[DFT-PBEsol] trigonal Al₃Ni₂Ru (P3̄m1, trigonal): E_form = -0.66 eV atom⁻¹
[DFT (r2SCAN)] FeCoNi2 (P4/mmm), -1% biaxial strain in the (001) plane: lowest optical phonon frequency at Γ (imaginary shown as negative) = 197.7 cm-1
[optPBE-vdW] cubic Laves phase Co₂La (remark: doubtful): volume = 16.4 A^3/atom
[DFT (r2SCAN)] trigonal NbHf₂C₃ (P3̄m1, trigonal), -0.8% strain applied along the [0001] axis (remark: without LO-TO splitting): top zone-centre optical mode = 656 cm-1
[DFT (r2SCAN)] monoclinic HgCdSr₄As₄ (Cm, monoclinic): volume = 29.0 A^3/atom
[DFT-PBEsol] orthorhombic Zn₂Mg₂S₃Te (Amm2, orthorhombic): E_form = -0.93 eV atom⁻¹
[PET-OMAD-S (machine-learned potential)] zinc-blende GaSb: average κL at 300 K = 28.18 W/m-K, direction-averaged lattice contribution to the thermal conductivity at 300 K with every element isotopically pure = 28.84 W/m-K [lab value: thermal conductivity 40 W/(m K) (300 K)]
[HSE12] monoclinic Ga₄InAs₂N₂Sb (Cm, monoclinic): D(E) averaged from about 0.4 eV below to about 0.4 eV above EF = 0.052 states/eV per atom
[DFT-PBEsol] hexagonal GaZnMg (P6₃/mmc, hexagonal): E_form = -0.11 eV atom⁻¹
[DFT-PBEsol] cubic CuScMg₂ (F4̄3m, cubic), in the Mg₂ScPd lattice: D(E) averaged from about 0.2 eV below to about 0.2 eV above EF = 0.617 states/eV per atom, average electron speed at the Fermi level = 3.854 10⁵ m/s, directionally averaged bare plasma frequency = 3.797 eV, orientation-averaged ρλ product = 15.92 10⁻¹⁶ Ω m²
[DFT-PBEsol] tetragonal AlGa₃In₂P₆ (P4̄m2, tetragonal): polycrystalline shear wave velocity = 3.228 km/s, elastic Debye temperature θD = 382.5 K
[HISS] Au2MnZrSe4 (Fmm2): largest single-site spin moment (m_max) = 4.602 Bohr magnetons
[DFT (r2SCAN)] Ba4BiTeSBr (I-4m2): directionally averaged hole effective mass (harmonic mean) = 0.390 m_0
[PET-OMAD-S (machine-learned potential)] monoclinic SnMgPb₂Te₄ (P2/m, monoclinic): volume = 30.9 A^3/atom
[PET-OMat-S (machine-learned potential)] hexagonal AlCu₂Sr (P6₃/mmc, hexagonal): B0 = 52 GPa
[rVV10] trigonal TaTiS₃Se (P3m1, trigonal): volume = 20.5 A^3/atom
[r²SCAN+D3(BJ)] monoclinic GaInSe₂Te (Cm, monoclinic), -2.25% (001) biaxial strain, out-of-plane dimension fixed (remark: without LO-TO splitting): top zone-centre optical mode = 306 cm-1
[hybrid DFT (HSE06)] monoclinic TaTi₂Ge₃ (P2/m, monoclinic): calculated energy band gap = 0.00 eV
[DFT (r2SCAN)] hexagonal Sr₂NI (P6₃/mmc, hexagonal), under an applied pressure of 0.5 GPa: unit cell dimension a = 4.001 Å, unit cell dimension c = 15.45 Å, ρ_calc = 4.904 g/cm3, average nearest-neighbor distance ⟨dNN⟩ = 2.852 Å, average distance from the Sr site to its 3 nearest neighbors = 2.656 Å
[DFT (LDA)] tetragonal Sc₂BaAs₂ (I4/mmm, tetragonal): calculated energy band gap = 0.00 eV
[hybrid DFT (HSE06)] hexagonal GaCuBa (P6̄m2, hexagonal), in the BaPdGa lattice (remark: without LO-TO splitting): top zone-centre optical mode = 152 cm-1
[DFT-PBEsol] tetragonal CuZr₂Sc₂ (I4/mmm, tetragonal), in the Sc₂Zr₂Ag lattice: D(E) averaged from about 0.2 eV below to about 0.2 eV above EF = 1.360 states/eV per atom, directionally averaged bare plasma frequency = 3.544 eV, free-carrier plasma energy in the ab plane = 3.833 eV, intraband plasma frequency ωp (E ∥ c) = 2.879 eV, orientation-averaged ρλ product = 11.23 10⁻¹⁶ Ω m², (ρλ)_ab = 10.06 10⁻¹⁶ Ω m²
[DFT (r2SCAN)] PtAu2In (I-4m2): E_form = -0.22 eV atom⁻¹
[OFR2] Lu2AuO2 (I4/mmm): calculated energy band gap = 0.00 eV
[DFT (r2SCAN)] tetragonal Mn₃Nb₂Ti (P4/mmm, tetragonal), -1% strain applied along the [100] axis (remark: without LO-TO splitting): top zone-centre optical mode = 311 cm-1
[DFT-PBEsol] trigonal Cd₂MgSSe₂ (P3m1, trigonal) (remark: doubtful: the gap is so narrow that the bands may be inverted): conduction-band effective mass = 0.19 m_0
[hybrid DFT (HSE06)] rhombohedral W₃V₂ (R3̄m, rhombohedral) (remark: without LO-TO splitting): top zone-centre optical mode = 301 cm-1
[OFR2] orthorhombic IrRu₃ (Pmm2, orthorhombic) (remark: doubtful): average electron speed at the Fermi level = 5.458 10⁵ m/s
[PET-MAD-S 1.6+D3(BJ) (machine-learned potential)] rhombohedral MgSe (R3m, rhombohedral), -0.8% strain applied along the [11̄00] axis: energy relative to the unstrained structure = 0.273 meV atom⁻¹, uniaxial stress (+ tensile, − compressive) = -0.398 GPa
[PET-MAD-S 1.6 (machine-learned potential)] GaAl2N2Sb (Cm): volume = 14.7 A^3/atom
[hybrid DFT (HSE06)] triclinic Zn₂GeSiSb₃P (P1, triclinic): E_form = -0.10 eV atom⁻¹
[hybrid DFT (HSE06)] orthorhombic NbTaZr₂Ge₂ (Immm, orthorhombic): D(E) averaged from about 0.2 eV below to about 0.2 eV above EF = 0.365 states/eV per atom